DFT results

r2SCAN+SOC gives Al2PtYZn (space group I4mm, No. 107) a volume of 18.4 Å³ per atom.
r2SCAN+rVV10 gives FeMnNi10 (space group C2/m, No. 12) a volume of 10.7 Å³ per atom.
r2SCAN meta-GGA gives Al3InNSb3 (space group R3m, No. 160) a volume of 25.7 Å³ per atom.
PET-MAD-S 1.6 (machine-learned potential) gives AsIRa2 (space group R-3m, No. 166) (uniaxial strain ε = -1% along [11-20]) a volume of 47.0 Å³ per atom.
MACE-MPA-0 (machine-learned potential) gives As2NiSrV (space group I-4m2, No. 119) a volume of 20.0 Å³ per atom.
DFT (PBEsol) gives Hf3Sb2 (space group R-3m, No. 166) a volume of 23.3 Å³ per atom.
vdW-DF-C09 gives Au2S2SiTe2Zn (space group C2, No. 5) a volume of 25.5 Å³ per atom.
AM05 predicts that AlAs2B (space group P-4m2, No. 115) (+1% equibiaxial strain in (001)) has a volume of 18.3 Å³ per atom.
r2SCAN meta-GGA predicts that BeBi4CdGe2 (space group I-4, No. 82) has a volume of 31.4 Å³ per atom.
DFT (PBEsol) predicts that Ga2Al3As3Sb2 (space group Imm2) (+1.5% biaxial strain in the (001) plane) has a volume of 25.5 Å³ per atom.
DFT-LDA gives HfNb2Se6 (space group P-31m, No. 162) a volume of 21.1 Å³ per atom.
AM05 predicts that LiCd2AlS4 (space group I-42m) has a volume of 22.4 Å³ per atom.
DFT (PBEsol) gives BrLuMoO4 (space group P-1, No. 2) (uniaxial strain ε = +0.8% along [001]) a volume of 17.0 Å³ per atom.
MACE-MPA-0 (machine-learned potential) gives Ga5AlSb4As2 (space group P3m1) a volume of 28.2 Å³ per atom.
MACE-MPA-0 (machine-learned potential) predicts that InY2Zn (space group P4/mmm, No. 123) has a volume of 24.9 Å³ per atom.
EAM (force field) predicts that Ta5Mo (space group P4/mmm) has a volume of 17.6 Å³ per atom.
SCAN predicts that Br4K2Pd (space group I4/mmm, No. 139) has a volume of 33.4 Å³ per atom. As measured, Br4K2Pd (P4/mmm) has a volume of 33.79 Å³/atom (diffraction).
r2SCAN meta-GGA gives AlAuCaLi (space group Cmc2_1, No. 36) a volume of 21.2 Å³ per atom.
r2SCAN-L predicts that HfK2O6Te (space group Fm-3m, No. 225) (uniaxial strain ε = +2.4% along [001]) has a volume of 13.1 Å³ per atom.
DFT-LDA predicts that Rb2NbSeI2Br3 (space group Fmm2) has a volume of 31.7 Å³ per atom.
r2SCAN meta-GGA gives CdHgSe2 (space group I-42d) a volume of 29.2 Å³ per atom.
r2SCAN meta-GGA gives O4WY (space group Cmmm, No. 65) (-2% equibiaxial strain in (001)) a volume of 12.7 Å³ per atom.
BEEF-vdW predicts that F5InSn (space group Immm, No. 71) has a volume of 22.1 Å³ per atom.
r2SCAN meta-GGA predicts that Br6PdRa (space group R-3m, No. 166) has a volume of 31.6 Å³ per atom.